Computed values

crystal; symmetry; system; functional; remark; result; measured
monoclinic CaGeP2O8; #15; -; MACE-MPA-0+D3(BJ) (machine-learned potential); -; atomic volume 12 Å^3/atom; volume = 11.48 Å³/atom (293 K, diffraction)
BaAu2SiS3Se; C2; C2 order with 50% unlike pairs; BEEF-vdW; doubtful: it includes the strain energy of another functional's geometry; configurational energy relative to the ordered P1 structure containing 50% unlike pairs -0.523 meV/atom; -
tetragonal InW3; #123; -; HSE06; -; "C33 256.5 GPa; C44 133.3 GPa; Poisson's ratio (Voigt–Reuss–Hill average) 0.294; longitudinal wave speed c_L in a polycrystal 4.521 km s⁻¹; transverse acoustic velocity v_T in polycrystalline form 2.441 km s⁻¹; Debye characteristic temperature from elastic data 315.1 K"; -
rhombohedral AlGa4N2As3; #160; under 10 GPa pressure; PBEsol; -; "reflectance R at λ = 589 nm 28.93 %; RI at 589 nm 3.300; Im(ñ) at 589 nm 0.291; RI at 193 nm 1.498; Im(ñ) at 193 nm 2.689"; -
monoclinic RuKO3; #14; ε_biax = +1% in the (001) plane; r2SCAN+D3(BJ)-ATM; -; largest on-site spin moment 0.482 μB; -
orthorhombic Mn3V6TiZr2; #71; uniaxially strained by +1% along [001]; HSEsol; -; D(E) averaged from about 0.4 eV below to about 0.4 eV above E_F 0.738 states/eV per atom; -
CuAu-type IrNb; -; uniaxially strained by +2% along [001]; PBEsol+DMFT; -; "largest lasting magnetic moment of any d shell in the paramagnetic regime 0.112 μB; maximum equal-time d-shell moment 1.713 μB; mass enhancement factor 1.065"; -
tetragonal zirconium orthosilicate; #141; -; HSE06; -; atomic volume 11 Å^3/atom; volume = 10.91 Å³/atom (diffraction)